DFT results

formula	symmetry	system	method	remark	result	experiment
Li2ZrTeO6	R3	-1.6% biaxial strain in the (0001) plane	SevenNet-0 (machine-learned potential)	-	cell volume per atom 11 Å³ per atom	unstrained Li2ZrTeO6 (R3): volume = 10.69 Å³/atom (diffraction)
TiBrCl	P4/nmm	-	DFT (PBE)	-	cell volume per atom 23 Å³ per atom	-
KAgIn2S4	I-4	-	DFT (PBE)	-	directionally averaged hole effective mass (harmonic mean) 2.336 m0	-
VTaCN	No. 157	-	PET-OMAD-S (machine-learned potential)	-	compression modulus 291 GPa	-
Co6TiMgC2	No. 123	ε_[100] = -1%, uniaxial	r2SCAN meta-GGA	-	cell volume per atom 10 Å³ per atom	-
In2Ga3P2As3	Imm2	at 2 GPa	r2SCAN meta-GGA	-	calculated band-gap energy 0.9 eV	-
Ge2SnMgO4	P4mm	at 3 GPa	HSE06@PBE	-	calculated direct band gap 2.751 eV	-
α-Si3N4	No. 159	-1% (0001) biaxial strain	HSE06@PBE	-	calculated band-gap energy 6.3 eV	unstrained Si3N4 (P31c): optical gap = 5.6 eV (powder, diffuse reflectance edge)
alpha-Ta5Si3	-	-2% (110) biaxial strain	PET-OMAD-S (machine-learned potential)	-	strain energy 16.66 meV/atom; mean in-plane stress σ∥ (positive = tensile) -8.830 GPa	-
NaCrO2	C2/m	-	mBJ	doubtful	CBM effective mass 1.94 m0	-
ordered InP0.5As0.5	No. 115	-	r2SCAN meta-GGA	-	compression modulus 63 GPa	-
ZrMn4In8	I4/mmm	-	DFT (PBE)	-	maximum local spin moment 3.110 μ_B	-